EAM (force field) predicts that Co3Pt4Cu5 in P3m1 (-1.5% uniaxial strain along [11-20]) has a volume per atom of 12.7 Å³/atom.
HSE06 gives cubic Mn3Ga in Fm-3m (at 6 GPa) (remark: doubtful) a volume per atom of 15.0 Å³/atom.
Experimentally, unstrained Sr2Nb2O7 (Cmc21) has a volume of 13.58 Å³/atom (diffraction). PET-OMAD-S (machine-learned potential) gives layered perovskite Sr2Nb2O7 in Cmc2_1 (-3% biaxial strain parallel to (001)) a volume per atom of 13.3 Å³/atom.
PET-OMat-S (machine-learned potential) predicts that Fe3Pd5 in P4/mmm has a volume per atom of 14.2 Å³/atom.
PET-OMat-S+D3(BJ) (machine-learned potential) gives W2MoSe3STe2 in P1 (Cm configuration, 42% heteroatomic pairs) a volume per atom of 20.9 Å³/atom.
In experiments on LiH (Fm-3m), the volume is 8.16 Å³/atom (diffraction). PBEsol predicts that rocksalt LiH (remark: doubtful) has a volume per atom of 7.9 Å³/atom.
PBEsol gives SrIr2In9 in P6/mmm a volume per atom of 23.9 Å³/atom.
rVV10 gives C10H12Cl2AgN4O2 in P-1 a volume per atom of 10.4 Å³/atom.
HSE06+D3 gives Al2ClBr5 in Pm a volume per atom of 37.4 Å³/atom.
PET-OMat-S (machine-learned potential) gives Cd4La3GdPd8 in R-3m a volume per atom of 22.0 Å³/atom.
PBEsol predicts that YVS4 in I4_1/a has a volume per atom of 20.9 Å³/atom.
In the lab, unstrained C3H3N7O3 (P-1) shows a volume of 10.86 Å³/atom (150 K, diffraction). HSE06+D3 gives C3H3N7O3 in P-1 (-0.8% biaxial strain parallel to (100)) a volume per atom of 10.9 Å³/atom.
r2SCAN+SOC predicts that ZrIrSi in Pnma has a volume per atom of 16.0 Å³/atom.
MACE-MPA-0 (machine-learned potential) gives Ti5Sn in Cmmm a volume per atom of 17.8 Å³/atom.
PBEsol predicts that Sc4MnRu in Pmmn has a volume per atom of 18.6 Å³/atom.
BEEF-vdW gives HfTi2Cr2N5 in R-3m (remark: not the ground state) a volume per atom of 9.8 Å³/atom.